Zr₂CN in No. 123, B dopant on a N site, substitution level 1/8 by PBE -> lattice parameter along the a axis 3.305 Å, cell parameter along the c axis 4.669 Å, mean dopant-site bond length (CN = 6) 2.350 Å, lattice volume change on a per-atom basis 1.234 %
ordered In₀.₂₅Ga₀.₇₅P in No. 160, neutral Ga vacancy (site 3 of 3), cell size N_atoms = 32 by PBEsol -> mean outward relaxation of the nearest neighbours around the defect -0.121 Å, maximum host-atom displacement 0.253 Å
(100) ordered In₀.₅Ga₀.₅N surface in No. 31, 6.7 Å thick film by HSE06@PBE -> calculated energy band gap 1.92 eV [measured: In0.5Ga0.5N (alloy, wurtzite, P63mc): band gap 1.75 eV (film, 295 K, optical absorption)]
(100) D022 vanadium trialuminide surface in No. 139, 7.5 Å thick film by r2SCAN -> surface energy γ 2.11 J/m2
ordered PbSe₀.₇₅S₀.₂₅, sheet by HSE06@PBE -> electron affinity 2.92 eV
GeBi₂Te₄ in No. 160, sheet, 1 ML by r2SCAN+rVV10 (remark: doubtful) -> ionization potential (IP) 5.39 eV
scandium copper aluminum oxide (ScCu₂AlO₄) in No. 164, neutral Sc vacancy, cell size N_atoms = 32 by LAK -> total magnetization of the cell 3 μB, largest atomic spin magnetic moment 0.268 μB
(110) B2 iron rhodium surface, 4.2 Å thick film by LDA (remark: doubtful: it includes the strain energy of another functional's geometry) -> surface energy γ 2.37 J/m2
Fe-Ni compound Fe₂Ni₃ in No. 71, (001) surface plane, 6.3 Å thick film by PBE -> nearest-neighbor distance averaged over all atoms 2.445 Å, geometric slab thickness excluding atomic radii 4.902 Å, minimum distance between any two atoms 2.444 Å
BiSbSe₂Te, sheet by PBEsol -> lattice parameter along the a axis 4.124 Å, b-axis length 7.157 Å, distance between the outermost atomic planes 7.223 Å
Sn-Au-Ag-In compound Sn₂AuAg₄In₅ in No. 8 by r2SCAN -> avg. distance from Au to its 9 NNs 2.947 Å, avg. distance from Sn to its 9 NNs 3.123 Å
beta-silicon nitride by PBE0@PBE -> calculated direct gap Eg,dir 6.631 eV [measured: Si3N4 (Fd-3m): band gap 5.05 eV]
hafnium zirconium tantalum selenide (HfZrTaSe₆), neutral Se vacancy (next to 2 Hf and 1 Ta) in a sheet, 27-atom supercell, elemental reference states by PET-OMat-S (machine-learned potential) -> defect formation enthalpy ΔHf 2.78 eV
scandium aluminum indium nitride (Sc₄AlInN₆) in No. 59, (010) surface plane, 14.2 Å thick film by PBE -> electron affinity 2.78 eV
ZrTi3O8 in Pm by PBE -> calculated maximum bandgap in the neighbourhood of the Fermi energy 2.877 eV, calculated E_gap (HOMO-LUMO) 2.877 eV
SnGe in P63/mmc, (10-10) surface, 10.1 Å film by r2SCAN+SOC -> work function Φ 4.15 eV
CaZnF4 in C2/c, neutral Zn vacancy, 24-atom cell by HSE06 -> calculated maximum bandgap in the neighbourhood of the Fermi energy 6.957 eV, calculated E_gap (HOMO-LUMO) 0.710 eV, total magnetization of the cell 2 μB, largest atomic spin magnetic moment 0.248 μB
PbCdI4 in R-3m by HSE06 -> calculated maximum bandgap in the neighbourhood of the Fermi energy 2.685 eV, calculated E_gap (HOMO-LUMO) 2.685 eV
ordered PtGe₀.₅Si₀.₅, (010) film, slab thickness of about 12 Å, surface indexed in the ordered cell by optB88-vdW -> density of states within about 0.2 eV of the Fermi energy 0.456 states/eV per atom
ordered Sr₀.₅Ca₀.₅WO₄ in No. 82 by SevenNet-l3i5 (machine-learned potential) -> modulus of rigidity (Hill average) 26.06 GPa, Hill Young's modulus EH 68.98 GPa, single-crystal elastic constant C11 112.7 GPa, single-crystal elastic constant C12 54.27 GPa, single-crystal elastic constant C13 40.47 GPa, single-crystal elastic constant C33 95.24 GPa
(010) ordered In₀.₇₅Ga₀.₂₅P surface in No. 8, 6.1 Å thick film by HSE06@PBE -> calculated direct gap Eg,dir 1.908 eV [measured: In0.75Ga0.25P (P63mc): band gap 1.6 eV (nanostructure, 10 K, photoluminescence assigned to band-to-band emission)]
W2SiGe3 in Amm2, (010) surface, 7.0 Å film by PET-MAD-S 1.6 (machine-learned potential) -> surface energy γ 1.68 J/m2
SnSi2 in P3m1, Sb substituting for Sn (site 1 of 2), 25% Sb by PBEsol -> lattice parameter along the a axis 4.116 Å, cell parameter along the c axis 10.05 Å, mean dopant-site bond length (CN = 4) 2.591 Å, lattice volume change on a per-atom basis 0.169 %
niobium tungsten sulfide (NbWS₄), sheet by r2SCAN -> work function Φ 6.08 eV
alpha-strontium disilicide by LDA -> calculated energy band gap 0.00 eV [measured: band gap 0.04 eV (polycrystal, electrical transport)]
Fe-Ni compound Fe₄Ni in No. 87, (110) surface plane, 13.3 Å thick film by PBEsol -> surface energy γ 2.99 J/m2
scandium indium nitride (ScIn₂N₃) in No. 36 by HSE06 -> calculated energy band gap 2.56 eV
A15 Nb3Pb in Pm-3n, neutral H interstitial, 32-atom cell, Pb-rich by MACE-MPA-0 (machine-learned potential) -> defect formation enthalpy ΔHf -0.13 eV
ordered In₀.₅Al₀.₂₅Ga₀.₂₅Sb in No. 82 by PBEsol (remark: doubtful: the gap is so narrow that the bands may be inverted) -> hole eff. mass (directional harmonic avg.) 0.043 m₀
indium aluminum phosphide (InAl₂P₃) in No. 156 by PBEsol -> modulus of rigidity (Hill average) 40.34 GPa, Hill Young's modulus EH 103.5 GPa, single-crystal elastic constant C11 140.8 GPa, single-crystal elastic constant C12 52.49 GPa, single-crystal elastic constant C13 43.84 GPa, single-crystal elastic constant C33 152.2 GPa
α-germanium monosulfide, sheet, 1 ML by PBE -> hole eff. mass (directional harmonic avg.) 0.382 m₀
W2S3Se in Cm, sheet, 2 layers by PET-OMat-S+D3(BJ) (machine-learned potential) -> energy of cleavage 0.56 J/m2